Task: estimate the DFT-PBEsol result for PtZrSi (#216).
Answer: calculated Eg 1.39 eV

Q: What does DFT-PBEsol give for an AlGa₂InP₄(010) slab (#8) (d_slab = 5.9 Å)?
A: The E_vac − E_CBM is 4.54 eV.

Task: estimate the HSE06@PBE result for a sheet of TlI (Cmcm) (1 layer).
Answer: calculated Eg 3.40 eV
Measurements on bulk TlI (Cmcm) find a band gap of 2.8 eV.

Q: What does HSE06@PBE give for the neutral Znᵢ defect in ZnKP (#194) (24-atom supercell at -1% (0001) epitaxial strain)?
A: The calculated largest Eg near the Fermi energy is 1.281 eV and the calculated energy gap between occupied and unoccupied states is 1.281 eV.

Task: estimate the r²SCAN+D3(BJ) result for Nb substituting for Hf (next to 4 Se and 2 Te) in Hf2TeSe3 (P-3m1) (12.5% Nb).
Answer: lattice parameter a 7.522 angstrom, c-axis length 6.420 angstrom, mean dopant-site bond length (CN = 6) 2.697 angstrom and atomic volume change ΔΩ/Ω0 -1.953 %

Task: estimate the DFT-r2SCAN result for the (11-20) surface of InBP2 (R3m) (7.3 Å film).
Answer: calculated smallest direct gap 0.960 eV

Q: What does DFT-PBE give for the neutral V_O defect (site 2 of 3) in In₂Si₂O₇ (#12) (33-atom cell, μi = μi(pure element)) (remark: doubtful)?
A: The E_form is 5.14 eV.

Q: What does DFT-PBE give for 4H-Au (P63/mmc)?
A: The volume per atom is 18.2 Å3/atom.
As measured, Au (Fm-3m) has a volume of 16.96 Å³/atom (diffraction).

Task: estimate the BLYP result for a NiRu(101) slab (#123) (d_slab = 8.5 Å).
Answer: DOS within ~0.2 eV of EF 1.486 states/eV per atom

Task: estimate the DFT-r2SCAN result for the Zr_Y defect in AlB2-type YB₂ (1/8 substitution).
Answer: substitution energy E_sub -1.02 eV

Task: estimate the PBE+D3(BJ) result for HfWS₄ (#51).
Answer: volume per atom 19.2 Å3/atom

Q: What does rev-vdW-DF2 give for an isolated sheet of CrPS₄ (#12) (2-layer-thick film)?
A: The E_vac − E_CBM is 5.25 eV.

Q: What does DFT-PBE give for the Sb_Ge defect in PbGe (#216) (1/16 substitution)?
A: The substitution energy E_sub is -0.10 eV.

Task: estimate the MACE-MPA-0+D3(BJ) (machine-learned potential) result for ordered In₀.₅Ga₀.₅Se (#164) (remark: without LO-TO splitting).
Answer: highest optical phonon frequency at Γ 260 cm-1

Q: What does DFT-PBEsol give for wurtzite BeO (#186)?
A: The volume per atom is 6.9 Å3/atom.
In experiments on BeO (P63mc), the volume is 6.90 Å³/atom (diffraction).

Q: What does DFT-PBEsol give for a TiWO₄(001) slab (#14) (d_slab = 7.4 Å)?
A: The workfunction is 4.23 eV.

Task: estimate the DFT-PBE result for the (110) surface of InN (F-43m) (7.1 Å film).
Answer: ionization potential 5.27 eV

Q: What does DFT (LDA) give for the Ge_Ga defect (site 3 of 5) in Ga₅InP₆ (#156) (1/15 substitution) (remark: doubtful: it includes the strain energy of another functional's geometry)?
A: The substitution energy E_sub is 1.37 eV.

Task: estimate the DFT-PBEsol result for a neutral In vacancy in YSc2InN4 (P2/m) (32-atom cell) (remark: doubtful: the moment doesn't fit the electron count, so bands are partly filled on this k-mesh).
Answer: total spin moment per cell 1.149 μB and maximum site-projected spin moment 0.095 μB

Task: estimate the PBE+D3(BJ) result for a sheet of BiI3 (P-31m) (1 layer).
Answer: cleaving energy 0.20 J/m^2

Task: estimate the DFT-PBEsol result for a FeCo(100) slab (#65) (d_slab = 5.6 Å).
Answer: specific surface energy 2.87 J/m^2

Q: What does HSEsol give for Al₂B₃N₅ (#160)?
A: The calculated largest Eg near the Fermi energy is 3.848 eV and the calculated energy gap between occupied and unoccupied states is 3.848 eV.

Q: What does DFT-PBE give for a FeTiS₂(10-10) slab (#164) (d_slab = 11.6 Å)?
A: The specific surface energy is 0.56 J/m^2.

Q: What does RPBE give for AgLi₃ (#194)?
A: The DOS within ~0.2 eV of EF is 0.361 states/eV per atom.